Simulation summary

formula	space group	system	theory	computed band gap [eV]	experimental value
Si3W2Zn	P4mm	-	HSE03	0.00	-
wurtzite boron nitride	-	sheared by +0.75% between the [11-20] and [1-100] axes	HLE17	6.66	unstrained BN (phase not stated): band gap = 6.4 eV (300 K, indirect)
Bi2O8Sr3	R-3m	using the Sr3V2O8 cell parameters	DFT-PBEsol	1.24	-
In2PbBi2	C2/m	-	DFT-r2SCAN	0.00	-
MoSe4Ta2Te2	P3m1	under uniaxial strain of -1.2% in the [11-20] direction	HISS	0.00	-
Sn7Ge6PbSi2	Pm	-	DFT-HSE06	0.00	-
CuLa2Si2Zn	Amm2	-	DFT (LDA)	0.00	-
ordered Hf0.5Ti0.5O2	I41md	-	OFR2	2.46	Hf0.5Ti0.5O2 (orthorhombic, Pbcn): optical gap = 3.42 eV (film, as deposited, indirect allowed transition, XPS Hf:Ti 0.48:0.52, optical absorption)
SrMgCdAs2O8	R3	-	DFT-HSE06	4.52	-
As2Cd2Mg	P-3m1	-	DFT-HSE06	0.49	-
BaLa2HfO6	R3	-	DFT-HSE06	5.45	-
Ba2IrO4	I4/mmm	-0.5% isotropic strain within the (110) plane	HSE12+SOC	0.00	Ba2IrO4 (I4/mmm): band gap = 0.11 eV (film, 295 K, optical absorption edge)